Simulation summary

Formula  Space group  Case  expt.  Method  Remark  Result
RuCuAl₄  R3̄m  (112̄0) surface, 6.1 Å thin film  -  DFT (PBEsol)  -  mean nearest-neighbour (NN) spacing 2.463 angstrom; vertical distance between the film's topmost and bottommost nuclei 4.257 angstrom; minimum distance between any two atoms 2.437 angstrom
ε-Ti₂N  -  (001) surface, 4.5 Å thin film  -  DFT-LDA  -  surface energy σ 3.2 J/m²
TaTe₂  -  two-dimensional structure  -  revPBE  doubtful  electronic density of states near the Fermi level (within about 0.4 eV) 0.754 states/eV per atom
ordered Cs₀.₇₅Rb₀.₂₅Cl₀.₅Br₀.₅  I4/mmm  -  -  PET-OMAD-S (machine-learned potential)  -  Hill-averaged shear modulus GH 6.28 GPa; aggregate Young's modulus Y (VRH) 16.20 GPa; highest Γ-point phonon frequency of the simulation cell 94.64 cm-1; ΔH_mix relative to Cs₂ClBr (P4/mmm) and Rb₂ClBr (P4/mmm) 3.032 meV/atom; VRH Poisson's ratio 0.291; longitudinal wave velocity of the polycrystalline aggregate 2.467 km s⁻¹
zuktamrurite (FeP₂)  -  neutral P vacancy (V_P), 24-atom simulation cell  -  r2SCAN meta-GGA  -  average outward relaxation of the first-neighbor shell around the defect 0.170 angstrom; maximum host-atom displacement 0.320 angstrom
chalcopyrite CuGaSe₂  I4̄2d  (110) surface, 9.8 Å thin film  -  r2SCAN meta-GGA  doubtful: it includes the strain energy of another functional's geometry  surface energy σ 0.4 J/m²
ordered In₀.₅Ga₀.₅Se₀.₅Te₀.₅  C2  (100) surface, 4.2 Å thin film  -  HSE06@PBE  -  CBM depth below vacuum 3.8 eV
Zr₂TiNbSi₄  Pm  -  -  r2SCAN meta-GGA  -  electronic density of states near the Fermi level (within about 0.4 eV) 0.391 states/eV per atom
TiMoS₄  Cm  two-dimensional structure, 1 ML  -  DFT-LDA  -  work function Φ 6.3 eV
In₄Al₂As₃Sb₃  P3m1  neutral In vacancy (V_In) (site 3 of 4), 36-atom simulation cell  -  HSEsol  doubtful  net magnetic moment of the simulation cell (spin only) 0.000 μ_B; largest local magnetic moment (spin contribution) 0.003 μ_B
NiPd  R-3m  (11-20) surface, 4.0 Å film  -  DFT (PBE)  -  net magnetic moment μ 0.6 Bohr magnetons per atom
AlSb  P3m1  neutral Al vacancy, under +1% of biaxial strain in the (0001) plane, 36-atom cell, Al-rich  -  SCAN  doubtful: it includes the strain energy of another functional's geometry  formation energy E_f 3.1 eV
ε-HfH₂  I4/mmm  -  -  LDA (VWN)  doubtful  ⟨vF⟩ 4.992 10⁵ m/s
hcp Pb  P6₃/mmc  -  -  DFT-LDA  -  electronic density of states near the Fermi level (within about 0.2 eV) 0.508 states/eV per atom; ⟨vF⟩ 12.29 10⁵ m/s
Ge₃SSeTe  Cm  neutral Ge-on-Se antisite defect (Ge_Se), 24 atoms per supercell, pure elements as reference  -  DFT (PBE)  doubtful: it includes the strain energy of another functional's geometry  formation energy E_f 1.5 eV
Cd2AsP3  C2  neutral H interstitial, 24-atom cell, from the pure elements  -  DFT (PBE)  doubtful: it includes the strain energy of another functional's geometry  formation energy E_f 1.3 eV
TiO₂(B)  -  neutral Ti vacancy (V_Ti) (6-fold site), 36-atom simulation cell  -  AM05  -  net magnetic moment of the simulation cell (spin only) 4 μ_B; largest local magnetic moment (spin contribution) 0.813 μ_B
ZrRuP  Pnma  As substituting for P, 25% As  -  LAK  -  electronic density of states near the Fermi level (within about 0.4 eV) 0.508 states/eV per atom
ordered LiSbSe₁.₅S₀.₅  P1  -  -  DFT (PBEsol)  -  average volume per atom 22 Å³ per atom
β-Ge3N4  P63/m  (0001) surface, 4.6 Å film  -  HSE06@PBE  -  CBM depth below vacuum 5.4 eV
Ag₃LiS₂  Ibam  -  -  PET-OMat-S (machine-learned potential)  -  average volume per atom 22 Å³ per atom
Sn₂SiGe₃  P3m1  (112̄0) surface, d_slab = 6.3 Å, hydrogen termination  -  PET-OMat-S (machine-learned potential)  -  excess energy per unit surface area vs. the bulk and free H₂ molecules 0.210 J/m²
Ag6InSn  Pmm2  Ge substituting for In, 1 in 4  -  r2SCAN+rVV10  -  ΔE_sub 0.4 eV
TiWAl4  Amm2  (010) surface, 5.7 Å film  -  DFT (PBEsol)  -  mean nearest-neighbour (NN) spacing 2.680 angstrom; vertical distance between the film's topmost and bottommost nuclei 4.121 angstrom; minimum distance between any two atoms 2.565 angstrom
Ge5Si7  P3m1  -  -  HSE06 hybrid DFT  -  calculated largest spacing between adjacent energy levels near the Fermi level 0.932 eV; calculated energy gap between occupied and unoccupied states 0.932 eV
SnSi₂Ge₃  Imm2  (010) surface, d_slab = 6.1 Å, hydrogen termination  -  DFT (PBEsol)  -  excess energy per unit surface area vs. the bulk and free H₂ molecules 0.265 J/m²
Ta₆O  C2/m  neutral O vacancy (V_O), 28-atom simulation cell  -  DFT (PBEsol)  -  electronic density of states near the Fermi level (within about 0.4 eV) 0.762 states/eV per atom
SiGeN₂O  P2₁  -  -  DFT (PBEsol)  -  enthalpy of formation -1.2 eV atom⁻¹
Ge₂Si₃C₃Sn₂  P3m1  Al dopant on a Ge site (Al_Ge) (4-fold site), 25% Al doping  -  LAK  -  electronic density of states near the Fermi level (within about 0.4 eV) 0.091 states/eV per atom
Sc₂BiAlO₆  R3̄  -  -  MACE-MPA-0 (machine-learned potential)  -  bulk modulus B 143 GPa
Zr₂Au  I4/mmm  -  volume = 20.52 Å³/atom (diffraction)  DFT (PBE)  -  average volume per atom 21 Å³ per atom
TiMnGa₂  Pmmm  -  -  DFT (PBEsol)  -  electronic density of states near the Fermi level (within about 0.2 eV) 0.715 states/eV per atom; ⟨vF⟩ 3.204 10⁵ m/s; spin polarization near the Fermi level 14.48 %; largest local magnetic moment (spin contribution) 2.372 μ_B